DFT results

zirconium germanate (ZrGeO4) (Pmmm) | rigid-ion Morse (force field) | bulk modulus 270 GPa [experiment: ZrGeO4 (I41/a): bulk modulus 238 GPa (high-pressure angle-dispersive powder X-ray diffraction)]
WSeTe (P-3m1) | PBE+D3(BJ) | formation energy -0.28 eV/atom